First-principles data

compound & space group & case & method & mean atomic volume [Å3/atom] & experiment \\
\hline
MgCd$_{4}$S$_{3}$Te$_{2}$ & R3m & - & DFT (r2SCAN) & 28.8 & - \\
InGa$_{2}$Al$_{3}$As$_{6}$ & P3m1 & +3% biaxial strain in the (0001) plane & PBEsol+D3(BJ) & 24.1 & - \\
BaLaCoS4 & I4mm & - & mBEEF & 23.2 & - \\
Hf3VN4 & Pmm2 & - & DFT (r2SCAN) & 10.9 & - \\
TiRh$_{3}$ & Pm-3m & +3% uniaxial strain along [111] & DFT (r2SCAN) & 14.2 & unstrained TiRh3 (Pm-3m): volume = 13.96 Å³/atom (diffraction) \\
HfZr$_{2}$Se$_{6}$ & P-31m & - & BEEF-vdW & 27.8 & - \\
Ta$_{2}$TiV$_{2}$N$_{5}$ & P3m1 & - & PET-OMAD-S (machine-learned potential) & 9.6 & - \\
Ba2IrCu & R3m & +1.5% biaxial strain in the (0001) plane & DFT-PBEsol & 34.2 & - \\
CsAu$_{3}$Te$_{2}$ & P-3m1 & - & hybrid DFT (HSE06) & 38.6 & - \\
AgInS2 & C2/m & - & WC & 23.7 & AgInS2 (R-3m): volume = 19.76 Å³/atom (diffraction) \\
AcHgO$_{6}$I & P312 & +3% biaxial strain in the (10-10) plane & rVV10 & 16.7 & - \\
BaZrN$_{2}$ & P4/nmm & - & DFT (r2SCAN) & 18.3 & - \\